DFT results

When Al$_6$BAs$_7$ (space group R3m) is calculated with GFN1-xTB (tight binding), the volume is 20.5 Å³/atom.
We ran MACE-MPA-0 (machine-learned potential) on Li$_3$AsSSe$_3$ (space group Cm) (ordering with Cm symmetry, 50% of pairs unlike) and found that its volume is 23.9 Å³/atom.
We ran WC on CuFeO$_2$ (cuprous ferrite) (space group P6$_3$/mmc) (all spins aligned parallel) and found that its volume is 9.7 Å³/atom. Experiment gives CuFeO2 (R-3m) a volume of 11.41 Å³/atom (diffraction).
When Pb$_2$O$_3$ (lead sesquioxide) (space group P2$_1$/c) is calculated with PBEsol, the volume is 15.4 Å³/atom. When Pb2O3 (P21/c) is measured, the volume is 15.28 Å³/atom (diffraction).
When Ru2Co2GeSi (space group No. 99) is calculated with HISS (remark: doubtful: the cell isn't fully relaxed), the volume is 15.5 Å³/atom.
When BaCaPb (space group P4/nmm) is calculated with r2SCAN, the volume is 39.8 Å³/atom.
When MoSe$_2$ (molybdenum diselenide) (space group P$\bar{6}$m2) (at p = 2 GPa) is calculated with r²SCAN+rVV10, the volume is 20.4 Å³/atom.
When GaCo$_4$Mn$_3$ (space group P4/mmm) is calculated with MACE-MPA-0 (machine-learned potential), the volume is 11.9 Å³/atom.
When Ga$_2$Ru (space group Fddd) (under biaxial strain of +1% in the (001) plane) is calculated with SevenNet-l3i5 (machine-learned potential), the volume is 14.6 Å³/atom.
When RuMn$_4$Hf$_5$ (space group P4/mmm) is calculated with HISS (remark: doubtful: it relaxed to a cell whose proportions differ from the given one's by over 8%), the volume is 18.0 Å³/atom.
When bcc sulfur hexafluoride is calculated with LDA (remark: doubtful: the pseudopotential, basis or grid may have caused an error), the volume is 12.4 Å³/atom. Experimentally, SF6 (C2/m) has a volume of 12.64 Å³/atom (diffraction).
When ZrPt$_8$ (space group I4/mmm) is calculated with MACE-MPA-0 (machine-learned potential), the volume is 16.1 Å³/atom.
We ran HSE06 on Mo (molybdenum) (space group I4/mmm) and found that its volume is 15.7 Å³/atom. Experiment gives Mo (Im-3m) a volume of 15.58 Å³/atom (diffraction).
When Ga$_2$InBAs$_4$ (space group R3m) is calculated with PET-OMat-S (machine-learned potential), the volume is 22.7 Å³/atom.
We ran PBEsol on Sr$_3$SiO (space group Imma) and found that its volume is 24.8 Å³/atom. In experiments on Sr3SiO (Pnma), the volume is 25.54 Å³/atom (diffraction).
When MoMn$_2$N (space group R3m) (under biaxial strain of +2% in the (11$\bar{2}$0) plane) is calculated with CHGNet 0.3.0 (machine-learned potential), the volume is 11.3 Å³/atom.
When CoYSm (space group Immm) is calculated with PBEsol (remark: doubtful), the volume is 24.4 Å³/atom.
We ran MACE-MPA-0 (machine-learned potential) on ordered Cd$_{0.5}$Hg$_{0.25}$Zn$_{0.25}$S (space group Cm) and found that its volume is 24.8 Å³/atom.
We ran PET-MAD-S 1.6 (machine-learned potential) on Ni$_3$PdTi$_2$HfP$_4$ (space group Pm) (at p = 4 GPa) and found that its volume is 13.8 Å³/atom.
When Cu$_3$Ru$_2$ (space group R$\bar{3}$m) is calculated with r²SCAN+rVV10, the volume is 12.5 Å³/atom.
We ran r2SCAN on NiW (space group Pmma) and found that its volume is 13.0 Å³/atom.
When Ge$_2$Si$_3$C$_2$ (space group R3m) (at p = 1.5 GPa) is calculated with PET-OMat-S (machine-learned potential), the volume is 15.0 Å³/atom.
We ran PET-OMAD-S (machine-learned potential) on CuPt$_7$ (space group Fm$\bar{3}$m) (uniaxially strained by +1% along [111]) and found that its volume is 14.6 Å³/atom. As measured, unstrained CuPt7 (Fm-3m) has a volume of 14.77 Å³/atom (diffraction).
We ran r²SCAN-L on GaCu$_2$Mn (space group Fm$\bar{3}$m) (initial symmetry I4/mmm) and found that its volume is 13.0 Å³/atom.